Simulation summary

We ran PBE on Li2H2OS (No. 6) and found that its heat of formation is -1.07 eV atom⁻¹.
When the lanthanum scandium aluminum oxide LaScAl2O6 (No. 155) is calculated with LDA (remark: without LO-TO splitting), the top zone-centre optical mode is 783 cm⁻¹.
We ran PBE on Li2GeO3 (lithium metagermanate) (No. 36) ((010) in-plane biaxial strain of -0.5%) and found that its volume per atom is 10.9 A^3/atom. In experiments on unstrained Li2GeO3 (Cmc21), the volume is 10.66 Å³/atom (diffraction).
We ran PBE+D3(BJ) on ordered HTa0.5Nb0.5O3 (No. 146) and found that its volume per atom is 10.4 A^3/atom.
When cubic perovskite caesium cadmium fluoride is calculated with PBE, the heat of formation is -2.45 eV atom⁻¹.
When ordered CdSe0.5Te0.5 (No. 156) is calculated with PBE, the calculated lowest direct bandgap is 0.172 eV.
We ran SCAN on wurtzite magnesia (No. 186) ((11-20) in-plane biaxial strain of -3%) and found that its E_strain is 8.741 meV per atom and its direction-averaged in-plane stress σ_ip (positive for tension) is -3.538 GPa.
When W3Ag (Cmmm) (at 4.5 GPa) is calculated with revPBE, the N(E) within ~0.2 eV of E_F is 0.593 states/eV per atom and the mean Fermi velocity ⟨v_F⟩ is 5.525 10⁵ m/s.
When RuNi2Si6 (I4/mmm) is calculated with PET-OMat-S (machine-learned potential), the lowest optical phonon frequency at Γ (imaginary shown as negative) is 95.39 cm⁻¹.
We ran PBE+D3(BJ) on a 2D slab of ordered Ga0.5Al0.5Te (biaxially strained in plane by -1.6%) (remark: doubtful) and found that its electron affinity (EA) is 3.48 eV.
We ran PBE on the gold lead oxide AuPbO2 (No. 194) (+1.6% uniaxial deformation along [0001], cell otherwise fixed) and found that its N(E) within ~0.2 eV of E_F is 0.378 states/eV per atom, its E_strain is 2.713 meV per atom and its stress along the uniaxial loading direction (positive for tension) is 2.873 GPa.
When SiO2 (I4/mmm) (+1.5% biaxial strain in the (001) plane) is calculated with MACE-MPA-0 (machine-learned potential), the volume per atom is 18.1 A^3/atom. Experiment gives unstrained SiO2 (P3121) a volume of 12.62 Å³/atom (diffraction).
When ordered Cd0.25Zn0.75Se (No. 215) is calculated with PBEsol, the bulk modulus is 61 GPa.
When dibasic lead sulfate (Pb3SO6) (No. 11) is calculated with PBE0@PBE, the calculated lowest direct bandgap is 4.575 eV.
We ran optB88-vdW on spherocobaltite (cobalt(II) carbonate) and found that its largest atomic spin magnetic moment is 2.556 μB.
When CdAs2O6 (cadmium metaarsenate) (No. 162) is calculated with PBE, the bulk modulus is 129 GPa.
When ordered Sr0.5Ca0.5CdO2 (No. 123) is calculated with PBEsol, the calculated energy band gap is 0.00 eV.
We ran SevenNet-0+D3(BJ) (machine-learned potential) on ordered Na0.5Li0.5MnO2 (No. 3) (ε_[001] = -3%, uniaxial) and found that its volume per atom is 10.2 A^3/atom.
When intermetallic YNiAl4 (No. 63) is calculated with PBE, the heat of formation is -0.56 eV atom⁻¹. When YNiAl4 (Cmcm) is measured, the formation enthalpy is -327 kJ/mol (high-temperature direct synthesis calorimetry).
When TiNiGe (Pnma) (+2.4% biaxial strain in the (010) plane) is calculated with BLYP, the volume per atom is 15.0 A^3/atom.
We ran PBE on ordered K0.5Li0.5Br0.5I0.5 (No. 160) (1.5 GPa) and found that its a is 4.311 Å, its unit cell dimension c is 22.22 Å, its mass density is 3.522 g/cc, its average nearest-neighbor distance is 2.984 Å and its mean bond length between the Li site and its 6 nearest neighbours is 2.922 Å.
When NiPS3 (nickel thiophosphate) (No. 12) is calculated with LDA, the largest atomic spin magnetic moment is 0.980 μB. In the lab, it shows an ordered moment of 1.05 μB (monoclinic layered honeycomb, for Ni, quoted from earlier experiment).
We ran PBEsol on intermetallic RuIr (No. 65) and found that its volume per atom is 14.2 A^3/atom.
When a 2D slab of molybdenum rhenium sulfide Mo3ReS8 is calculated with PBE, the a is 3.195 Å, the unit cell dimension b is 11.15 Å, the average nearest-neighbor distance is 2.397 Å, the z_max − z_min of the atomic positions is 3.126 Å, the distance from sulfur to the closest atom in its first coordination shell is 2.373 Å and the longest S bond length in the first coordination shell is 2.455 Å.
We ran PBEsol on ordered Hf0.5Ti0.5N (No. 123) (10 GPa) and found that its N(E) within ~0.2 eV of E_F is 0.374 states/eV per atom and its mean Fermi velocity ⟨v_F⟩ is 7.962 10⁵ m/s.
When KMgNiO6I (No. 149) ((0001)-plane biaxial strain: +3.6%, cell clamped out of plane) is calculated with HSEsol, the net magnetic moment μ is 0.20 μ_B/atom.
We ran PBEsol on cubic perovskite CaSnO3 (Pm-3m) (at 10 GPa) and found that its volume per atom is 12.3 A^3/atom. Experiment gives CaSnO3 (Pm-3m) at ambient pressure a volume of 10.97 Å³/atom (diffraction).
When CsH2PO4 (P21) (-1.6% biaxial strain in the (001) plane) is calculated with PBEsol, the volume per atom is 14.2 A^3/atom. Measurements on unstrained CsH2PO4 (P21) find a volume of 14.64 Å³/atom (diffraction).
We ran LDA on ordered Cd0.4Zn0.6Se0.2Te0.8 (No. 44) (using the Hg2Zn3SeTe4 cell parameters) and found that its average nearest-neighbor distance is 2.619 Å and its mean bond length between the Cd site and its 4 nearest neighbours is 2.728 Å.
We ran PBEsol on Ga2PSb (P-4m2) (+0.5% biaxial strain in the (001) plane) and found that its E_strain is 0.332 meV per atom and its direction-averaged in-plane stress σ_ip (positive for tension) is 0.532 GPa.
When InB2P3 (No. 146) ((11-20)-plane biaxial strain: +2%, cell clamped out of plane) is calculated with PBE+D3, the calculated lowest direct bandgap is 0.501 eV.
When BP (boron monophosphide) (No. 194) (ε_[1-100] = +1%, uniaxial) is calculated with rev-vdW-DF2, the volume per atom is 16.0 A^3/atom. In experiments on unstrained BP (F-43m), the volume is 11.77 Å³/atom (diffraction).